Q: What does DFT-LDA give for Nb4Te3 in R-3m, No. 166?
A: The mean atomic volume is 20.1 Å³ per atom.

Task: estimate the DFT-LDA result for CoCuSb6 in Pmn2_1, No. 31 (+4.5% [010] uniaxial strain).
Answer: mean atomic volume 23.0 Å³ per atom

Task: estimate the SevenNet-0 (machine-learned potential) result for O4PtRh in Pmmm, No. 47 (+2.4% (001) biaxial strain).
Answer: mean atomic volume 11.5 Å³ per atom

Q: What does SevenNet-l3i5 (machine-learned potential) give for GaIrLi2 in F-43m, No. 216?
A: The mean atomic volume is 13.5 Å³ per atom.
In the lab, GaIrLi2 (Fm-3m) shows a volume of 13.77 Å³/atom (diffraction).

Task: estimate the SevenNet-0 (machine-learned potential) result for BaDyNbO6Sr in F-43m, No. 216.
Answer: mean atomic volume 15.4 Å³ per atom

Q: What does GGA-PBE give for Ba3F10Hf in Pmmm, No. 47?
A: The mean atomic volume is 16.0 Å³ per atom.

Task: estimate the GGA-PBE result for AlLa2O6Ru in P4/mmm, No. 123.
Answer: mean atomic volume 11.8 Å³ per atom

Q: What does rev-vdW-DF2 give for B2NSb in P-6m2, No. 187?
A: The mean atomic volume is 15.6 Å³ per atom.

Q: What does DFT-LDA give for Ge2SSe in P21/m (-0.75% uniaxial strain along [010])?
A: The mean atomic volume is 20.1 Å³ per atom.

Task: estimate the GGA-PBEsol result for CrB-type CaSi in Cmcm (at 6 GPa).
Answer: mean atomic volume 21.1 Å³ per atom
When CaSi (Cmcm) at ambient pressure is measured, the volume is 24.22 Å³/atom (diffraction).

Q: What does GGA-PBEsol give for BaGe6N8 in Imm2, No. 44?
A: The mean atomic volume is 13.8 Å³ per atom.

Q: What does GGA-PBE give for Al4N3P in Pm, No. 6?
A: The mean atomic volume is 12.7 Å³ per atom.

Q: What does GGA-PBE give for NaRb5Se3 in P-62m, No. 189?
A: The mean atomic volume is 42.7 Å³ per atom.

Q: What does LAK give for KO6ScTi2 in Amm2, No. 38?
A: The mean atomic volume is 12.1 Å³ per atom.

Q: What does GGA-PBEsol give for Ag2W3 in Fmmm, No. 69 (-1.2% (100) biaxial strain)?
A: The mean atomic volume is 15.9 Å³ per atom.

Q: What does GGA-PBEsol give for B19 IrMo in Pmma, No. 51?
A: The mean atomic volume is 14.5 Å³ per atom.
When it is measured, the volume is 14.64 Å³/atom (diffraction).